Calculated properties

HfTa2C3 (Immm, No. 71) was studied in r²SCAN, where its magnetization M equals 0.00 μB per atom.
Within r²SCAN, In2IrO6 (P42/mnm) is found to have a theoretical density of 7.79 g/cm3, an energy above the convex hull of competing phases of 62 meV/atom and an atomisation energy per atom of 4.50 eV atom⁻¹.
Sc3RuAg2 (Cmmm, No. 65) was studied in r²SCAN, where its E_form equals -0.41 eV atom⁻¹.
Within r²SCAN, Mn7Pd9 (I4/mmm, No. 139) is found to have a magnetization M of 0.28 μB per atom.
Within Meep, on r2SCAN, Sc9In3O2 (P-3m1, No. 164) is found to have a polarization extinction ratio (PER) of the wire grid at 365 nm of 19.0 dB and a transmission of the wire grid at 365 nm of 64 %.
Sr2Ti3O8 (C2/m) was studied in r2SCANh, where its magnetization M equals 0.00 μB per atom.
Within HSE06, BaSe3 (Aea2, No. 41) is found to have a theoretical smallest direct band-gap energy Eg,dir of 1.33 eV. In experiments on BaSe3 (P-421m), the smallest direct gap is 1.7 eV (powder, optical absorption edge).
Within r2SCAN+rVV10 with the gap of HSE06, with independent particles, orthorhombic LiInS2 is found to have a largest principal refractive index in the long-wavelength limit of 2.18 and an effective single-oscillator energy of 6.7 eV.
Within r²SCAN, Na4Zn3S5 (Pnma, No. 62) is found to have a cell volume per atom of 19.7 A^3/atom.
Within r²SCAN, Sr5W2N7 (P-1, No. 2) is found to have a shear modulus of 35 GPa and a modulus of elasticity in tension of 91 GPa.
Within r²SCAN, the (031) ordered PbHf0.75Ti0.25O3 surface (Pm, No. 6) is found to have a γ_surf of 1.02 J/m².
Ta3W (Immm, No. 71) was studied in r2SCAN, for the best-conducting or the mean polarisation (remark: above a zero of ε1 at 1.91 eV that is too damped to count), where its ħω_p of the lowest plasmon (most conductive polarisation or polarisation average) equals 23.28 eV.